Calculated properties

PBEsol+SOC run on BaAl2S4 [I422] (remark: without LO-TO splitting) finished: highest zone-center phonon = 505 cm-1
GGA-PBEsol run on YNbO4 [Cmmm] finished: hole mass (harmonic mean over directions) = 2.267 m_e, shear modulus (Hill average) = 77.03 GPa, Young's modulus (Hill average) = 202.5 GPa, Poisson's ratio (Hill average) = 0.314, longitudinal speed of sound in a polycrystal = 7.397 km/s
GGA-PBEsol run on cristobalite-type GeO2 [P4_12_12], -1% biaxial strain in the (100) plane finished: static dielectric constant = 5.8 [lab value: unstrained GeO2 (P42/mnm): static permittivity = 14.5 (single crystal, in the basal plane, infrared reflectance)]
GGA-PBEsol run on LiLuC2O6 [R-3] finished: hole mass (harmonic mean over directions) = 2.155 m_e, shear modulus (Hill average) = 32.89 GPa, Young's modulus (Hill average) = 83.56 GPa, elastic constant C11 = 138.6 GPa, elastic constant C12 = 43.05 GPa
GGA-PBEsol run on AuZn2Ga [P4/mmm] finished: resistivity times mean free path, ρλ (along c) = 11.49 10⁻¹⁶ Ω m²
HSE06+D3 run on YHBr2 [P6_3/mmc], +1.2% biaxial strain in the (0001) plane finished: theoretical band gap = 4.68 eV
DD-RSH-CAM run on LiNbO3-type ZnTiO3 [R3c], +1.6% uniaxial strain along [1-100] finished: theoretical smallest direct gap = 5.860 eV [lab value: unstrained ZnTiO3 (R-3): band gap = 3.1 eV]
MACE-MPA-0 (machine-learned potential) run on LaAuS2 [C2/m] finished: volume = 28.9 Å³/atom
GGA-PBEsol run on MgCdSTe [P3m1] finished: volume = 28.5 Å³/atom
r²SCAN run on GeSi6C [R3m], +1.6% uniaxial strain along [1-100] finished: lattice constant c = 36.41 Å, density = 2.869 g/cm³, mean distance to the nearest neighbour = 2.196 Å, shortest distance from C to its first shell of neighbours = 1.899 Å, longest distance from C to its first shell of neighbours = 1.899 Å, mean transverse strain = -0.323 %
SevenNet-0 (machine-learned potential) run on Ag6TeO6 [R-3] (remark: doubtful: it relaxed to a cell whose proportions differ from the given one's by over 8%) finished: shear modulus (Hill average) = 10.79 GPa, Young's modulus (Hill average) = 29.94 GPa, elastic constant C11 = 63.30 GPa, elastic constant C12 = 31.49 GPa, elastic constant C13 = 40.83 GPa, elastic constant C33 = 47.72 GPa
DFT-LDA run on VZn3Cu2 [P4/mmm] finished: volume = 12.2 Å³/atom
GGA-PBEsol run on Be3P2 [P63/mmc] (remark: without LO-TO splitting) finished: highest zone-center phonon = 728 cm-1
GGA-PBEsol run on Sc2Se2Te [Immm] finished: hole mass (harmonic mean over directions) = 0.210 m_e, shear modulus (Hill average) = 29.84 GPa, Young's modulus (Hill average) = 73.30 GPa, Poisson's ratio (Hill average) = 0.228, longitudinal speed of sound in a polycrystal = 4.192 km/s
HSE run on LiScSn2O6 [R3], -1.2% uniaxial strain along [0001] finished: lowest optical phonon at the zone centre (negative if imaginary) = 173.2 cm⁻¹
rVV10 run on CaPb3Te2Br4 [Pm] finished: bulk modulus = 23 GPa
MS-PBEl run on TaTiRu3 [Cmcm] finished: formation energy = -0.41 eV/atom
r²SCAN+D3(BJ) run on GePSe [P-1] finished: highest zone-centre vibration of the computed cell = 425.1 cm⁻¹
EAM (force field) run on Ti2NiPd2 [Cm] finished: bulk modulus = 129 GPa
GGA-PBEsol run on YZn2 [P-62m] (remark: without LO-TO splitting) finished: highest zone-center phonon = 187 cm-1
r²SCAN+SOC run on PdNi2Ga [P4/mmm], +1.6% biaxial strain in the (110) plane finished: density of states within about 0.2 eV of the Fermi level = 0.652 states/eV per atom, largest spin moment on one atom = 0.472 μB, largest orbital moment on one atom, in size = 0.032 μB
DFT-LDA run on LiTaIrAl [F-43m] (remark: without LO-TO splitting) finished: highest zone-center phonon = 457 cm-1
HSE run on BaSbAsO6 [P312] finished: formation energy = -1.85 eV/atom
r²SCAN run on BeS [P4_2/mnm], +1.5% biaxial strain in the (001) plane finished: volume = 15.5 Å³/atom
DD-r²SCANH run on Li2ThGeSe4 [P2/m] finished: theoretical band gap = 1.81 eV
DFT-LDA run on MgScPtCu [F-43m] finished: lowest optical phonon at the zone centre (negative if imaginary) = 95.69 cm⁻¹
HSE run on La2InGe [P4/mmm] finished: density of states within about 0.2 eV of the Fermi level = 0.496 states/eV per atom, mean Fermi velocity = 5.196 10⁵ m/s
HSE03 run on CrN [I4/mmm] (remark: doubtful) finished: theoretical band gap = 1.01 eV
WC run on γ′-Ni3Ga finished: density of states within about 0.2 eV of the Fermi level = 1.084 states/eV per atom, mean Fermi velocity = 2.170 10⁵ m/s, spin polarisation near the Fermi level = -22.50 %, largest spin moment on one atom = 0.186 μB
GW (G0W0@r²SCAN) run on MgCd5S4Se2 [Cm] finished: theoretical smallest direct gap = 2.349 eV
r²SCAN run on Ge2SnS2Te [P3m1] (remark: without LO-TO splitting) finished: highest zone-center phonon = 253 cm-1
GGA-PBEsol run on Co2P2SeS [P2_1] finished: theoretical band gap = 0.91 eV